DFT-LDA predicts that a (110)-oriented CoAgAl2 surface (P4/mmm, no. 123) (4.1-Å-thick slab) has a net magnetic moment of 0.1 μB/atom.

PBE+D3(BJ) predicts that a free-standing 2D crystal of ZrSeTe (P3m1, no. 156) (N = 3 layers) (remark: doubtful) has a work function of 5.0 eV.

DFT (PBEsol) gives As incorporated on the O sublattice (site 3 of 5) in SiO2 (silicon(IV) oxide) (C2, no. 5) (substituted fraction x = 1/16) a net spin moment of the cell of 1 μB and a largest spin moment on one atom of 0.391 μB.

DFT (PBE) gives B1 rubidium fluoride a volume of 24 Å³/atom. In the lab, RbF (Fm-3m) shows a volume of 22.43 Å³/atom (diffraction).

DFT (PBE) predicts that the (10-10) surface of anti-CdI2-type Ti2O (P-3m1) (12.9 Å film) has a work function of 3.6 eV.

rigid-ion Morse (force field) gives TiO2 (P3121) a highest zone-centre vibration of the computed cell of 951.9 cm⁻¹.

optB88-vdW gives hexagonal tantalum diboride a density of states within about 0.4 eV of the Fermi level of 0.314 states/eV per atom.

PBE+D3(BJ) gives a sheet of Sb2Te3 (R-3m) (2 layers) an electron affinity of 4.2 eV.

DFT (PBEsol) gives D0a NbNi3 a volume of 12 Å³/atom. Measurements on it find a volume of 12.32 Å³/atom (diffraction).

PW91 gives the (10-10) facet of ZnO (zinc monoxide) (5.6-Å-thick slab) a calculated smallest direct gap of 1.540 eV. In the lab, bulk ZnO (wurtzite, P63mc) shows a band gap of 3.2 eV.

r2SCAN meta-GGA gives the (11-20) surface of LaCuO3 (R-3c) (11.0 Å film) (remark: doubtful: it includes the strain energy of another functional's geometry) a surface energy of 1.1 J/m2.

optB86b-vdW predicts that a (001)-oriented MnAu2 surface (I4/mmm, no. 139) (17.4-Å-thick slab) has a density of states within about 0.2 eV of the Fermi level of 0.440 states/eV per atom, a spin polarisation near the Fermi level of -35.26 % and a largest spin moment on one atom of 3.874 μB.